## RbKPt intermetallic (Pnma)
DD-RSH-CAM with spin-orbit coupling results
calculated band-gap energy: 2.4 eV

## Ca₉FeO₁₀ (calcium iron oxide) (C2/m)
HSE results
calculated band-gap energy: 3.3 eV

## epsilon-GaSe
DD-r²SCANH with spin-orbit coupling results
calculated band-gap energy: 1.9 eV
experimental value: band gap 2.1 eV (layered bulk, photoluminescence)

## CsBSe₂ (R-3c)
HSE results
calculated band-gap energy: 3.4 eV

## Re₄FeOs₃ intermetallic (P-6m2)
r²SCAN results
calculated band-gap energy: 0.0 eV

## CaGe3Se4 (Cc)
B3LYP results
calculated band-gap energy: 2.3 eV

## BeB₂O₄ (R-3)
HSE results
calculated band-gap energy: 9.6 eV

## NiO₂ (nickel oxide) (Pnma)
r²SCAN+U+rVV10 results
calculated band-gap energy: 0.8 eV

## Cu2ZnO2 (I4/mmm)
DD-r²SCANH with spin-orbit coupling results
calculated band-gap energy: 3.3 eV

## B₂P₂O₇F₂ (C2)
GW (G₀W₀@r²SCAN) results
calculated band-gap energy: 11.5 eV

## Pt₂HfO₆ (platinum hafnium oxide) (Pmn2₁)
HSE results
calculated band-gap energy: 2.2 eV

## CaMgO₂ (calcium magnesium oxide) (R-3m)
an optimally tuned hybrid results
calculated band-gap energy: 7.2 eV